Zr2SnS2Se4 (#8) | HSE06+D3(BJ) | computed VBM–CBM gap 0.96 eV
TaW2MoP4 (#187), (11-20) surface plane, 8.1 Å slab | r2SCAN | computed VBM–CBM gap 0.00 eV
Hf4SSe3Te4 (#6) | PBE0+SOC | computed max. energy gap near EF 0.579 eV | computed energy of the lowest unoccupied state relative to the highest occupied state 0.579 eV
Cs2TlSb (#11), (010) surface plane, 4.7 Å slab | r2SCAN | conduction band minimum below the vacuum level 1.53 eV
InSn3Bi (#11) | PBEsol | lattice parameter a 7.800 angstrom | unit cell dimension b 4.026 angstrom | unit-cell edge length c 8.735 angstrom | mass density 8.305 g/cm³ | mean distance to the closest neighbouring atom 3.266 angstrom | β (conventional cell) 97.56 deg
La2LuScO6 (#156) | r2SCAN+rVV10 | enthalpy of formation -3.70 eV per atom
Mg3Y3AgCuZn (#174), neutral Ag on the Y site (Ag_Y), 27 atoms per supercell, pure elements as reference | HSE06 (remark: doubtful: it includes the strain energy of another functional's geometry) | formation enthalpy 1.17 eV
Sb2AsSe2 (#12), P-on-Sb substitution (P_Sb) (3-fold site), on 1 of 12 sublattice sites | HSE06+D3(BJ) (remark: doubtful: it includes the strain energy of another functional's geometry) | substitution energy 0.54 eV
TaWAs2 (Amm2) | PET-OMAD-S (machine-learned potential) | enthalpy of formation -0.20 eV per atom
LiAlS2 (lithium aluminum disulfide) (#160) | PBEsol | elastic stiffness constant C11 137.9 GPa | elastic stiffness constant C12 45.11 GPa | elastic stiffness constant C13 20.94 GPa | elastic stiffness constant C33 131.6 GPa | elastic stiffness constant C44 -0.02 GPa
TaPd (#129), (100) surface plane, 9.8 Å slab | MS1 | WF 3.98 eV
SrPdTe (#187), (11-20) surface plane, 6.9 Å slab | r2SCAN+SOC (remark: doubtful: it includes the strain energy of another functional's geometry) | surface formation energy 0.72 J m⁻²
Ga3Al2P2As3 (#8) | MS-PBEl | computed max. energy gap near EF 1.730 eV | computed energy of the lowest unoccupied state relative to the highest occupied state 1.730 eV
Sr2UNiO6 (#225) | r2SCAN | atomic volume 13.6 Å3/atom
rutile GeO2 (P42/mnm), B substituting for Ge, 25% B | LDA (remark: doubtful: the moment doesn't fit the electron count, so bands are partly filled on this k-mesh) | cell spin magnetic moment 0.819 μB | highest spin magnetic moment among all atomic sites 0.165 μB
Lu2O3 (lutetium oxide) (#167), (0001) surface plane, 9.8 Å slab | HSE06 | computed VBM–CBM gap 3.30 eV [lab value: bulk Lu2O3 (Ia-3): band gap = 5.5 eV (optical edge)]
BaV2CoO8 (P-3) | r2SCAN+rVV10 (remark: doubtful: it includes the strain energy of another functional's geometry) | enthalpy of formation -2.31 eV per atom
In7AlN8 (P3m1), neutral In vacancy (site 3 of 7), 48-atom cell, from the pure elements | PBEsol | formation enthalpy 6.57 eV
CaMnF6 (#225), (001) surface plane, 12.1 Å slab | MS-B86bl | conduction band minimum below the vacuum level 5.39 eV
tetragonal tungsten trioxide (#130), Co-on-W substitution (Co_W), on 1 of 8 sublattice sites | BLYP | cell spin magnetic moment 3 μB | highest spin magnetic moment among all atomic sites 1.074 μB
Nb2CuSi2 (#71), (010) surface plane, 12.9 Å slab | HSE06 (remark: doubtful: it includes the strain energy of another functional's geometry) | surface formation energy 2.26 J m⁻²
MnZrS3 (P21/m) | MACE-MPA-0 (machine-learned potential) | lowest zone-centre optic mode frequency (negative when imaginary) 68.02 cm^-1
Cu4ZnHgGe2Se6Te2 (Amm2) | HSE06 (remark: doubtful: it includes the strain energy of another functional's geometry) | mixing enthalpy with respect to Amm2 Cu2HgGeSe3Te and Amm2 Cu2ZnGeSe3Te 9.081 meV/atom
PtOF2, Cl-on-F substitution (Cl_F) (2-fold site) in a sheet, on 1 of 16 sublattice sites | SOGGA (remark: doubtful: it includes the strain energy of another functional's geometry) | substitution energy 1.09 eV
CsTlO2 (R-3m), (11-20) surface, 5.3 Å film | r2SCAN | conduction band minimum below the vacuum level 2.34 eV
TaO2F (Ima2), W substituting for Ta, 1 in 8 | PBEsol | lattice parameter a 5.607 angstrom | unit cell dimension b 5.622 angstrom | unit-cell edge length c 7.670 angstrom | avg. dopant–NN distance (6 neighbors) 1.940 angstrom | change in cell volume per atom -0.529 %
monoclinic fergusonite lutetium niobate, Br-on-O substitution (Br_O) (4-fold site), on 1 of 16 sublattice sites | HSE06 | computed max. energy gap near EF 3.058 eV | computed energy of the lowest unoccupied state relative to the highest occupied state 1.714 eV | cell spin magnetic moment 1 μB | highest spin magnetic moment among all atomic sites 0.482 μB
AgIn, (100) film, about 13 Å thick (on the ordered crystal's own axes) | PBEsol | WF 4.04 eV
NbMnFeAl (#216), (110) surface plane, 6.2 Å slab | HISS | near-Fermi-level density of states (DOS, window half-width ≈ 0.2 eV) 0.280 states/eV per atom | degree of spin polarisation around EF 45.70 % | highest spin magnetic moment among all atomic sites 4.061 μB
YScAg4 (Cmmm) | MACE-MPA-0 (machine-learned potential) | atomic volume 20.5 Å3/atom
Pd6Ge2S (#157) | r2SCAN+SOC | near-Fermi-level density of states (DOS, window half-width ≈ 0.4 eV) 0.385 states/eV per atom
MoCo2 (#194) | HSE06 | computed VBM–CBM gap 0.00 eV